Q: What does r2SCAN+U give for Ag3CoF6 in C2/m?
A: The maximum on-site magnetic moment is 3.08 Bohr magnetons, the magnetisation μ_0M is 0.00 T and the energetic preference for ferromagnetism over the lowest-lying alternative ordering is -5.1 meV per magnetic atom.

Task: estimate the r2SCAN+rVV10 result for orthorhombic cobalt hafnium silicide Co2HfSi in Pnma, no. 62 (remark: the magnetic order is undecided).
Answer: maximum on-site magnetic moment 0.74 Bohr magnetons, magnetisation μ_0M 0.00 T, abs((N_↑ − N_↓)/(N_↑ + N_↓)) at E_F 0.0 % and energetic preference for ferromagnetism over the lowest-lying alternative ordering -3 meV per magnetic atom

Q: What does r2SCAN give for hexagonal MgMn6Sn6 intermetallic in P6/mmm, no. 191?
A: The maximum on-site magnetic moment is 3.79 Bohr magnetons, the magnetisation μ_0M is 0.00 T, the abs((N_↑ − N_↓)/(N_↑ + N_↓)) at E_F is 0.0 % and the energetic preference for ferromagnetism over the lowest-lying alternative ordering is -7 meV per magnetic atom.
In experiments on it, the ordered moment is 2.32 μB (powder, for Mn, 2 K, neutron diffraction).

Q: What does r2SCAN give for tetragonal Mn2Rh intermetallic in I4/mmm, no. 139?
A: The maximum on-site magnetic moment is 3.82 Bohr magnetons, the magnetisation μ_0M is 0.00 T, the abs((N_↑ − N_↓)/(N_↑ + N_↓)) at E_F is 0.0 % and the energetic preference for ferromagnetism over the lowest-lying alternative ordering is -381 meV per magnetic atom.

Task: estimate the r2SCAN+U result for MgVSiO4 in Cmcm.
Answer: maximum on-site magnetic moment 2.26 Bohr magnetons, magnetisation μ_0M 0.00 T and energetic preference for ferromagnetism over the lowest-lying alternative ordering -81 meV per magnetic atom

Q: What does PBE give for trigonal Fe3CoPt2 intermetallic in P-3m1, no. 164?
A: The maximum on-site magnetic moment is 2.95 Bohr magnetons, the magnetisation μ_0M is 1.68 T, the abs((N_↑ − N_↓)/(N_↑ + N_↓)) at E_F is 79 % and the energetic preference for ferromagnetism over the lowest-lying alternative ordering is 27 meV per magnetic atom.

Q: What does r2SCAN+U give for orthorhombic cesium nickel oxide CsNiO2 in Cmce, no. 64?
A: The maximum on-site magnetic moment is 1.79 Bohr magnetons and the magnetisation μ_0M is 0.00 T.

Task: estimate the r2SCAN+U result for orthorhombic potassium nickel chromium fluoride KNiCrF6 in Imma, no. 74.
Answer: maximum on-site magnetic moment 2.39 Bohr magnetons, magnetisation μ_0M 0.09 T and energetic preference for ferromagnetism over the lowest-lying alternative ordering -7 meV per magnetic atom

Task: estimate the HSE06 result for hexagonal rubidium vanadium chloride RbVCl3 in P63/mmc, no. 194.
Answer: maximum on-site magnetic moment 2.44 Bohr magnetons, magnetisation μ_0M 0.00 T and energetic preference for ferromagnetism over the lowest-lying alternative ordering -116 meV per magnetic atom
Measurements on it find an ordered moment of 2.31 μB (for V, extrapolated to 0 K, by neutron scattering).

Task: estimate the PBE result for tetragonal ScFe2Rh5 intermetallic in P4/mmm, no. 123.
Answer: maximum on-site magnetic moment 2.88 Bohr magnetons, magnetisation μ_0M 0.00 T, abs((N_↑ − N_↓)/(N_↑ + N_↓)) at E_F 0.0 % and energetic preference for ferromagnetism over the lowest-lying alternative ordering -103 meV per magnetic atom

Task: estimate the r2SCAN+rVV10 result for trigonal indium vanadium telluride In2VTe4 in P-3m1, no. 164 (remark: the magnetic order is undecided).
Answer: maximum on-site magnetic moment 2.60 Bohr magnetons, magnetisation μ_0M 0.00 T and energetic preference for ferromagnetism over the lowest-lying alternative ordering -1 meV per magnetic atom

Task: estimate the HSE06+D3 result for RbTcF5 in P4/mmm.
Answer: maximum on-site magnetic moment 1.69 Bohr magnetons, magnetisation μ_0M 0.00 T and energetic preference for ferromagnetism over the lowest-lying alternative ordering -37 meV per magnetic atom